Benchmark for BeTe (F-43m)

Bulk modulus: calculated: hybrid DFT (HSE06) 60.3 GPa; r2SCAN, Reuss's bound at 300 K 57 GPa; B3LYP 55.3 GPa; PET-MAD, Reuss's bound at 300 K, on a structure that the potential relaxed and DFT didn't 53.3 GPa; RPBE 52.4 GPa; r2SCANh 60.3 GPa; BEEF-vdW 56.6 GPa; HSEsol 62.6 GPa; DFT-PBEsol 60.35 GPa; DFT (r2SCAN) 59 GPa; DFT-PBE 56.87 GPa; OFR2 58.9 GPa; PBE0 60.6 GPa; PBEsol, Reuss's bound at 300 K, on the crystal relaxed again in that 58.1 GPa | experiment: 66.8 GPa
Lattice constant a: calculated: optB86b-vdW 5.651 Å; LAK 5.722 Å; r2SCAN+D3 5.623 Å; DFT-PBEsol 5.61 Å; revTPSS 5.652 Å; RPBE 5.719 Å; DFT (LDA) 5.556 Å; BLYP 5.751 Å; PBE0 5.634 Å; revPBE 5.707 Å; hybrid DFT (HSE06) 5.63 Å; DFT (r2SCAN) 5.663 Å; vdW-DF-cx 5.639 Å; DFT-PBE 5.665 Å | experiment: 5.626 Å (sphalerite, 298 K)
Electronic dielectric constant: calculated: r2SCAN shifted to the HSE06 gap 6.69; HSE06+D3 6.91; PBE0 6.73; DFT-PBEsol 7.54; HLE16 6.271; r2SCAN with independent particles and G0W0's gap, on the r2SCAN structure 6.21; DFT (LDA) 7.5; r2SCAN, on the r2SCAN+D4 structure 6.9; BLYP 7.06; DFT (r2SCAN) 6.881; r2SCAN with independent particles and HSE06's gap, on the r2SCAN structure 6.69; DFT-PBE 7.482; hybrid DFT (HSE06) 6.81; r2SCAN0 6.49 | experiment: 7 (zinc blende, 298 K, infrared reflection); 6.9